- Ce₃Ag₄Sn₄ [Immm], (114) face: DFT-r2SCAN E_surf 0.95 J m-2
- Si₂Se [Cmcm], Al interstitial: a hydrogen-like model (on r2SCAN+rVV10's band mass) (remark: a hydrogen-like estimate) donor energy level below the bottom of the conduction band 0.06 eV, distance of the deepest charge transition level from the closer band edge 0.06 eV
- Cu₂GaAlO₄ [P2/m]: r2SCAN+rVV10 density ρ 5.79 g cm⁻³, decomposition energy ΔEd (compound minus competing phases) 8 meV atom⁻¹, E_coh 5.24 eV atom⁻¹
- Dy₂O₂S [P3̄m1]: r2SCAN+rVV10 density ρ 7.96 g cm⁻³, decomposition energy ΔEd (compound minus competing phases) -119 meV atom⁻¹; vs experimental value: density = 7.88 g/cm³ (X-ray)
- Fe₃Co [P4/mmm]: DFT-r2SCAN crystal elongation from the Wulff construction 1, Wulff shape flatness 1, weighted surface energy of the Wulff shape 2.75 J m-2, formation energy ΔEf for a 5 nm crystallite 0.115 eV atom⁻¹, sphericity (Wulff construction) 0.98
- TlAg₂GaTe₄ [I4̄], (112) face: r2SCAN+rVV10 (remark: may be polar) E_surf 0.43 J m-2
- scheelite SmVO₄: DFT-r2SCAN cell volume per atom 12.4 Å³ per atom; vs experimental value: SmVO4 (I41/amd): volume = 13.89 Å³/atom (diffraction)
- Mg₁₅SnB₁₄₄N₁₆ [R3m]: DFT-r2SCAN density ρ 2.70 g cm⁻³, decomposition energy ΔEd (compound minus competing phases) 12 meV atom⁻¹, E_coh 6.08 eV atom⁻¹